Calculated properties

Boltzmann equation in r2SCAN predicts that monoclinic GaNaGe2O6 (C2/c) has a relative coherence contribution to the lattice thermal conductivity at 300 K (BTE, r2SCAN) of 15.23 %, a ratio of largest to smallest principal lattice thermal conductivity at 300 K from the phonon Boltzmann equation at the r²SCAN level of 1.56, a lowest directional κL at 300 K (r2SCAN, phonon BTE) of 3.00 W m⁻¹ K⁻¹, a mean ratio of phonon line width to phonon frequency at 300 K (DFT-BTE, r2SCAN) of 2.96 % and a lattice thermal conductivity (κxx + κyy + κzz)/3 at 300 K in r2SCAN of 3.7 W m⁻¹ K⁻¹.
r2SCANh predicts that tetragonal Zn2SiS4 (I-4) has a calculated E_gap of 3.86 eV.
optB86b-vdW gives GeSbTe3 (R3m) a net spin moment of 0.00 Bohr magnetons per atom.
r2SCAN predicts that rhombohedral InNaCl3 (R3) has a V/N of 27.4 Å3/atom.
r2SCAN predicts that cubic Al12Mo (Im-3) has a density of 3.26 g/cm^3, a formation energy ΔEcp relative to the most competing phases of 15 meV/atom, an E_coh per atom of 3.86 eV/atom and a DOS(EF) of 0.27 per eV per atom. As measured, it has a density of 3.28 g/cm³ (pycnometric).
r2SCAN predicts that tetragonal MgCe4N5 (I4/mmm) (remark: the magnetic order is undecided) has a largest site-resolved magnetic moment of 0.53 μB, a spontaneous magnetization of 0.00 T, a Fermi-level spin polarization magnitude of 0.00 % and an energy gain of the FM state over the most stable alternative spin configuration of -3 meV per magnetic atom.
r2SCAN predicts that double perovskite BiLaSr2O6 has a net spin moment of 0.00 Bohr magnetons per atom.
rev-vdW-DF2 gives Sb4O5Br2 (P21/c) a calculated E_gap of 2.34 eV. When it is measured, the band gap is 3.4 eV (powder, UV-vis absorption edge).
phonons alone in r2SCAN, at 300 K predicts that ZrNbSi (I4/mmm) (spin-orbit: if heavy) has a resistivity due to phonon scattering at 300 K, calculated with the r2SCAN functional and any correction for spin-orbit interaction of 17.44 μΩ cm and a r2SCAN electron mean free path at 300 K, including any spin-orbit correction of 9.1 nm.
B3LYP gives orthorhombic Cu2SiS3 (Cmc21) an E_form of -0.58 eV/atom.
r2SCAN, from the optical spectrum gives tetragonal Ga8CoLu2 (P4/mmm) (wavelength: 633, thickness: 10) an intraband plasma frequency of 5.24 eV.
r2SCAN+rVV10 gives trigonal SrLi2SiO4 (P3121) a density of 3.60 g/cm^3, a formation energy ΔEcp relative to the most competing phases of -19 meV/atom and an E_coh per atom of 5.61 eV/atom.
r2SCAN gives cubic Sn2Ti6C (Fm-3m) a density of 6.08 g/cm^3, a formation energy ΔEcp relative to the most competing phases of 22 meV/atom, an E_coh per atom of 5.19 eV/atom and a DOS(EF) of 0.34 per eV per atom.
r2SCAN predicts that hexagonal Sn3Pd4Sr2 (P-62m) has a V/N of 22.9 Å3/atom.
r2SCAN+U, quasi-harmonic to first order gives CuB4O7 (Cmcm) a mean linear thermal expansivity α (r2SCAN+U, T = 300 K) of 4.5 ppm/K, a r2SCAN+U mean CLTE, 300 K to 1000 K of 6.8 ppm/K, a r2SCAN+U Grüneisen parameter γ at 300 K of 1.03, an isochoric thermal pressure coefficient γV at 300 K from r2SCAN with a Hubbard U correction of 2.83 MPa/K, an axial thermal expansivity αa at 300 K using r2SCAN with a Hubbard U correction of 3.8 ppm/K and a b-axis thermal expansion coefficient at 300 K (r2SCAN+U) of 6.5 ppm/K.
r2SCAN gives the cubic Zr3Mg(310) surface (Pm-3n) a surface energy σ of 1.63 J/m2.
r2SCAN+rVV10 gives tetragonal InCu2BSe4 (I-4) a conduction-band effective mass of 0.13 mₑ.
Boltzmann equation in r2SCAN+rVV10 gives hexagonal PbS2 (P63mc) a relative coherence contribution to the lattice thermal conductivity at 300 K (BTE, r2SCAN) of 2.38 %, a ratio of largest to smallest principal lattice thermal conductivity at 300 K from the phonon Boltzmann equation at the r²SCAN level of 4.73, a lowest directional κL at 300 K (r2SCAN, phonon BTE) of 1.15 W m⁻¹ K⁻¹, a mean ratio of phonon line width to phonon frequency at 300 K (DFT-BTE, r2SCAN) of 3.38 % and an average lattice thermal conductivity at 300 K (r2SCAN, dispersion-corrected for layered and chain structures) of 4.01 W m⁻¹ K⁻¹.
r2SCAN+rVV10 predicts that the (100) surface of WCl4 (C2/m) has a surface energy σ of 0.15 J/m2.
HSE06 with independent particles gives rhombohedral FeCuO3 (R-3) an independent-particle optical dielectric constant from the HSE06 band structure of 7.68 and a linear absorption coefficient at a wavelength of 193 nm from HSE06 hybrid-functional bands of 80.72 per μm.
AMSET without the carriers' screening of phonons (r2SCAN's bands fitted to HSE06's, with spin-orbit coupling) predicts that trigonal HgMgSeS (P3m1) has a hole mobility at 900 K (AMSET) of 5 cm²/Vs, a maximum p-type power factor at 900 K from AMSET of 7.8 μW/(cm K²), a thermoelectric power from AMSET for 10¹⁹ holes/cm³ at 900 K of 450 μV/K, a peak p-type ZT at 900 K with an assumed lattice thermal conductivity of 0.40, an AMSET hole mobility along the second-best axis at 900 K of 7 cm²/Vs and a hole POP scattering rate at 900 K (undoped crystal) of 411.9 per ps.
HSE06 predicts that Ca2Al2S5 (P-3m1) has a calculated minimum direct band gap of 2.64 eV.
r2SCAN+rVV10 predicts that ZnBe2Te3 (Cc) has a modulus of rigidity (G) of 36 GPa and an elastic modulus of 89 GPa.
Boltzmann equation in the hybrid HSE06 gives tetragonal BeHgTe2 (I-42d) a relative coherence contribution to the lattice thermal conductivity at 300 K (BTE, HSE06) of 3.00 %, a κL anisotropy (max/min) at 300 K from the HSE06 phonon BTE of 1.09, a HSE06 Boltzmann-transport lattice thermal conductivity κl along the poorest-conducting direction at 300 K of 2.19 W m⁻¹ K⁻¹, a mode-averaged relative phonon linewidth ⟨Γ/ω⟩ (HSE06 + BTE, 300 K) of 1.90 % and a Tr(κph)/3 at 300 K at the HSE06 level of 2.31 W m⁻¹ K⁻¹.